Calculated properties

crystal  symmetry  functional  mean atomic volume [Å^3/atom]  experimental value
PtSn4  Ccce  PET-MAD-S 1.6 (machine-learned potential)  24.0  volume = 23.39 Å³/atom (diffraction)
InGa2Al3N6  Cm  DFT (r2SCAN)  11.5  -
SnGeSeTe  R3m  rev-vdW-DF2  27.6  -
Ga6AlN2As5  Cm  GFN1-xTB (tight binding)  20.0  -